Calculated properties

AM05 run on AlB2-type ZrB2 (P6/mmm) finished: E_form = -1.1 eV per atom; vs observed: formation enthalpy -0.9639 eV/atom (298 K, calorimetry)
r2SCAN+D3(BJ) run on CuSiSO2 (Pmc2_1) finished: E_form = -1.5 eV per atom
RPA@r2SCAN run on Co2LaSi (R-3m) finished: E_form = -0.3 eV per atom
DFT-PBEsol run on VTiN (P3m1) finished: E_form = -1.3 eV per atom
rVV10 run on Ga3Cd3Te2SeI3 (P31m) finished: E_form = -0.5 eV per atom
DFT-HSE06 run on Al3Ni2Ru (P4/mmm) (remark: doubtful: it includes the strain energy of another functional's geometry) finished: E_form = -0.8 eV per atom
DFT-PBEsol run on VMoSe4 (P-6m2) (remark: doubtful: it includes the strain energy of another functional's geometry) finished: E_form = -0.7 eV per atom
DFT-PBEsol run on Sb2S5 (C2/c) finished: E_form = 0.1 eV per atom